First-principles data

GGA-PBEsol run on ordered PbS₀.₅Se₀.₅ [P4/mmm, no. 123], under uniaxial strain of -2% in the [001] direction finished: cell volume per atom = 26.7 Å3/atom
PBE+U run on Sr₃CrAlO₆ [R-3c, no. 167] finished: cell volume per atom = 13.3 Å3/atom
PW91 run on WMo [Cmmm], -1.5% biaxial strain in the (010) plane finished: cell volume per atom = 15.7 Å3/atom
EAM (force field) run on Fe₂PtNi [Cmmm, no. 65], under biaxial strain of -2% in the (010) plane finished: cell volume per atom = 11.7 Å3/atom
GGA-PBEsol run on MgZnAl₄O₈ [F-43m, no. 216] finished: cell volume per atom = 9.5 Å3/atom
RPBE run on rutile-type RuO₂ finished: cell volume per atom = 10.9 Å3/atom; vs measured: volume = 10.45 Å³/atom (diffraction)
MACE-MPA-0+D3(BJ) (machine-learned potential) run on BiAsTe2 [P3m1] finished: cell volume per atom = 29.7 Å3/atom
LAK run on PtTl₄ [Im-3m, no. 229], at 4 gigapascals finished: cell volume per atom = 30.8 Å3/atom
r²SCAN run on zinc-blende CdSe finished: cell volume per atom = 28.9 Å3/atom; vs measured: CdSe (P63mc): volume = 28.05 Å³/atom (diffraction)
GGA-PBE run on Ag₂CuSn [P3m1, no. 156], at 5 gigapascals finished: cell volume per atom = 17.7 Å3/atom
PET-OMat-S (machine-learned potential) run on GdLaNi₄ [F-43m, no. 216] finished: cell volume per atom = 16.0 Å3/atom
GGA-PBEsol run on fcc Ir finished: cell volume per atom = 14.0 Å3/atom; vs measured: volume = 14.15 Å³/atom (diffraction)
SevenNet-0 (machine-learned potential) run on SnSb [P6/mmm, no. 191] finished: cell volume per atom = 28.9 Å3/atom; vs measured: SnSb (Fm-3m): volume = 28.79 Å³/atom (diffraction)
SevenNet-0 (machine-learned potential) run on ordered Ta₁.₅Nb₀.₅Se₅ [Pmm2, no. 25] finished: cell volume per atom = 26.7 Å3/atom
rev-vdW-DF2 run on Ge₂GaSbTe₅ [R3m, no. 160] finished: cell volume per atom = 28.8 Å3/atom
LAK run on Pb3ZrTi2O9 [Pmm2] finished: cell volume per atom = 14.2 Å3/atom
r²SCAN run on In3La [Pm-3m] finished: cell volume per atom = 27.1 Å3/atom
GGA-PBE run on TaNb2Ru9 [P4/mmm], -0.8% uniaxial strain along [110] finished: cell volume per atom = 14.7 Å3/atom
Stillinger-Weber (force field) run on ordered Cd₀.₅Zn₀.₅S [P3m1, no. 156], under biaxial strain of +1% in the (0001) plane finished: cell volume per atom = 22.4 Å3/atom
GGA-PBE run on TbNiAl₃ [Pnma, no. 62] finished: cell volume per atom = 17.6 Å3/atom
r²SCAN run on TeSe₃ [P4/mmm, no. 123] finished: cell volume per atom = 24.9 Å3/atom
MACE-MPA-0 (machine-learned potential) run on W₂VGeSi₅ [Cm, no. 8] finished: cell volume per atom = 13.5 Å3/atom
PET-OMAD-S+D3(BJ) (machine-learned potential) run on WMo₃S₆Te₂ [Imm2, no. 44], under biaxial strain of -3% in the (010) plane finished: cell volume per atom = 17.4 Å3/atom
GGA-PBE run on Nb₃ZrN₄ [Pm-3m, no. 221] finished: cell volume per atom = 11.1 Å3/atom
PBE+U run on Lu₂Mn₂O₅ [Pbam, no. 55] finished: cell volume per atom = 13.3 Å3/atom
MACE-MPA-0+D3(BJ) (machine-learned potential) run on SrCaTi₂O₆ [P4mm, no. 99] finished: cell volume per atom = 11.8 Å3/atom
SevenNet-0 (machine-learned potential) run on Ba₂TiVO₆ [P4/mmm, no. 123] finished: cell volume per atom = 13.0 Å3/atom
r²SCAN run on LiTiO₂ [R3m, no. 160] finished: cell volume per atom = 9.3 Å3/atom
GGA-PBE run on Mn₃Ni₉Ga₄ [P4/mmm, no. 123], under biaxial strain of -1.6% in the (001) plane finished: cell volume per atom = 11.9 Å3/atom
GGA-PBEsol run on β-Si3N4 [P63/m], +1% biaxial strain in the (10-10) plane finished: cell volume per atom = 10.6 Å3/atom; vs measured: unstrained Si3N4 (P63/m): volume = 10.42 Å³/atom (diffraction)
PBE+D3(BJ) run on AuGa₃ [P6₃/mmc, no. 194] finished: cell volume per atom = 18.0 Å3/atom
GGA-PBEsol run on Fe₂Ru₃Ni₃ [Pmmm, no. 47] finished: cell volume per atom = 11.7 Å3/atom